| formula | space group | case | functional | result | observed |
|---|---|---|---|---|---|
| HfNb5C3N3 | P3m1 | - | r²SCAN | unit cell dimension a 3.066 Å; lattice parameter c 16.40 Å; theoretical density 8.967 g/cm^3; mean nearest-neighbor separation 2.201 Å | - |
| copper germanium sulphide (Cu<sub>2</sub>GeS<sub>3</sub>) | Cmc2<sub>1</sub> | - | r²SCAN | unit cell dimension a 11.09 Å; unit-cell parameter b 6.437 Å; lattice parameter c 6.149 Å; theoretical density 4.477 g/cm^3; mean nearest-neighbor separation 2.244 Å; min. NN distance for Cu 2.278 Å | Cu2GeS3 (low-temperature): density = 4.46 g/cm³ |
| anti-rutile dititanium nitride | - | - | r²SCAN | unit cell dimension a 4.935 Å; lattice parameter c 3.023 Å; theoretical density 4.950 g/cm^3; mean nearest-neighbor separation 2.071 Å; mean Ti–neighbor distance (3 nearest neighbors) 2.072 Å | a = 4.945, c = 3.034 Å (rutile), density = 4.91 g/cm³ (X-ray density) |
| ditantalum pentoxide (Ta<sub>2</sub>O<sub>5</sub>) | Pmmn | - | r²SCAN | unit cell dimension a 3.836 Å; unit-cell parameter b 13.01 Å; lattice parameter c 3.875 Å; theoretical density 7.590 g/cm^3; d<sub>max</sub> from O to its first coordination shell 2.201 Å | Ta2O5 (phase not stated): density = 8.2 g/cm³ (given as specific gravity) |
| GaAl<sub>5</sub>N<sub>6</sub> | P31m | - | r²SCAN | unit cell dimension a 5.400 Å; lattice parameter c 5.018 Å; theoretical density 3.783 g/cm^3; mean nearest-neighbor separation 1.891 Å | - |
| Li<sub>4</sub>CuNBrCl | Imm2 | +1% biaxial strain in the (010) plane | r²SCAN | unit cell dimension a 3.685 Å; unit-cell parameter b 6.079 Å; lattice parameter c 11.86 Å; theoretical density 2.758 g/cm^3; mean nearest-neighbor separation 2.106 Å; smallest first-neighbour distance of lithium 1.978 Å | - |
| yttrium orthoscandate (YScO<sub>3</sub>) | Imma | at 10 GPa | r²SCAN | unit cell dimension a 5.486 Å; unit-cell parameter b 7.901 Å; lattice parameter c 5.463 Å; theoretical density 5.101 g/cm^3; mean nearest-neighbor separation 2.072 Å; smallest first-neighbour distance of scandium 2.027 Å | YScO3 (perovskite, Pnma) at ambient pressure: density = 4.931 g/cm³ (from unit-cell volume) |
| AcSBr | P4/nmm | +2.4% uniaxial strain along [001] | r²SCAN | unit cell dimension a 5.102 Å; lattice parameter c 7.515 Å; theoretical density 5.754 g/cm^3; mean nearest-neighbor separation 3.112 Å; smallest first-neighbour distance of sulfur 2.975 Å; d<sub>max</sub> from S to its first coordination shell 2.975 Å | - |
| MgPb<sub>2</sub>Se<sub>3</sub> | P-3m1 | -1.2% biaxial strain in the (0001) plane | GGA-PBEsol | unit cell dimension a 4.107 Å; lattice parameter c 10.43 Å; theoretical density 7.359 g/cm^3; mean nearest-neighbor separation 2.895 Å; smallest first-neighbour distance of magnesium 2.780 Å; d<sub>max</sub> from Mg to its first coordination shell 2.780 Å | - |
| HgHI | P1 | - | rVV10 | unit cell dimension a 4.377 Å; unit-cell parameter b 4.382 Å; lattice parameter c 10.84 Å; theoretical density 6.055 g/cm^3; mean nearest-neighbor separation 2.154 Å | - |
| CuZn<sub>2</sub>Al | Pmmn | - | r²SCAN | unit cell dimension a 4.150 Å; unit-cell parameter b 5.211 Å; lattice parameter c 5.075 Å; theoretical density 6.696 g/cm^3; mean nearest-neighbor separation 2.578 Å | - |
| WRu<sub>3</sub>Si<sub>2</sub> | P4/mmm | - | GGA-PBEsol | unit cell dimension a 2.860 Å; lattice parameter c 9.531 Å; theoretical density 11.57 g/cm^3; mean nearest-neighbor separation 2.517 Å; mean W–neighbor distance (12 nearest neighbors) 2.787 Å | - |
| InGa<sub>2</sub>AlSb<sub>2</sub>As<sub>2</sub> | Cm | -2% uniaxial strain along [001] | HSE | unit cell dimension a 14.10 Å; unit-cell parameter b 4.292 Å; lattice parameter c 7.244 Å; theoretical density 5.191 g/cm^3; mean nearest-neighbor separation 2.525 Å; smallest first-neighbour distance of aluminum 2.468 Å | - |
| Sc3ZnGa2 | P4/mmm | - | r²SCAN | unit cell dimension a 3.317 Å; lattice parameter c 10.12 Å; theoretical density 5.069 g/cm^3; mean nearest-neighbor separation 2.880 Å | - |
| BaMgO<sub>2</sub> | P4/nmm | - | GGA-PBEsol | unit cell dimension a 3.919 Å; lattice parameter c 7.733 Å; theoretical density 5.414 g/cm^3; mean nearest-neighbor separation 2.175 Å; min. NN distance for Mg 2.029 Å | - |
| Nb<sub>2</sub>Ni<sub>4</sub>Al<sub>3</sub>Ge<sub>3</sub> | I4/mmm | - | r²SCAN | unit cell dimension a 4.035 Å; lattice parameter c 19.77 Å; theoretical density 7.421 g/cm^3; mean nearest-neighbor separation 2.545 Å; smallest first-neighbour distance of niobium 2.842 Å; d<sub>max</sub> from Nb to its first coordination shell 2.885 Å | - |
| GeSi<sub>2</sub> | I-4m2 | -1% biaxial strain in the (001) plane | r²SCAN | unit cell dimension a 3.857 Å; lattice parameter c 16.63 Å; theoretical density 3.458 g/cm^3; mean nearest-neighbor separation 2.369 Å; smallest first-neighbour distance of germanium 2.383 Å; d<sub>max</sub> from Ge to its first coordination shell 2.387 Å | - |
| In4AlP4Sb | R3m | - | r²SCAN | unit cell dimension a 4.199 Å; lattice parameter c 51.78 Å; theoretical density 4.612 g/cm^3; mean nearest-neighbor separation 2.530 Å | - |
| GeCu<sub>2</sub>O<sub>4</sub> | C2/c | -1.2% uniaxial strain along [100] | HSE | unit cell dimension a 7.821 Å; unit-cell parameter b 7.822 Å; lattice parameter c 10.07 Å; theoretical density 5.688 g/cm^3; mean nearest-neighbor separation 1.811 Å; smallest first-neighbour distance of copper 1.930 Å | - |
| SnGeSeTe | P2<sub>1</sub>/m | - | r²SCAN+rVV10 | unit cell dimension a 4.822 Å; unit-cell parameter b 4.096 Å; lattice parameter c 11.41 Å; theoretical density 5.866 g/cm^3; mean nearest-neighbor separation 2.693 Å; β (conventional cell) 90.52 ° | - |
| KNO3 | R3m | - | r²SCAN | unit cell dimension a 5.454 Å; lattice parameter c 8.694 Å; theoretical density 2.248 g/cm^3; mean nearest-neighbor separation 1.565 Å; smallest first-neighbour distance of oxygen 1.262 Å; d<sub>max</sub> from O to its first coordination shell 1.262 Å | a = 5.433, c = 8.825 Å (123 K, diffraction); KNO3 (α, orthorhombic, G0_2, Pnma): density = 2.109 g/cm³ |
| Sr<sub>2</sub>Cr<sub>3</sub>As<sub>2</sub>O<sub>2</sub> | I-4m2 | -1% biaxial strain in the (001) plane | r²SCAN | unit cell dimension a 4.011 Å; lattice parameter c 18.83 Å; theoretical density 5.625 g/cm^3; mean nearest-neighbor separation 2.372 Å; smallest first-neighbour distance of oxygen 2.005 Å; d<sub>max</sub> from O to its first coordination shell 2.005 Å | - |
| Cs<sub>2</sub>AgAuTe<sub>2</sub> | P-6m2 | - | r²SCAN | unit cell dimension a 4.797 Å; lattice parameter c 11.24 Å; theoretical density 6.121 g/cm^3; mean nearest-neighbor separation 3.161 Å; smallest first-neighbour distance of tellurium 2.770 Å; d<sub>max</sub> from Te to its first coordination shell 2.770 Å | - |
| wurtzite zinc telluride | - | - | r²SCAN | unit cell dimension a 4.312 Å; lattice parameter c 7.101 Å; theoretical density 5.605 g/cm^3; mean nearest-neighbor separation 2.647 Å; smallest first-neighbour distance of zinc 2.647 Å; d<sub>max</sub> from Zn to its first coordination shell 2.652 Å | a = 4.31, c = 7.09 Å (wurtzite, 298 K); ZnTe (F-43m): density = 5.636 g/cm³ (300 K) |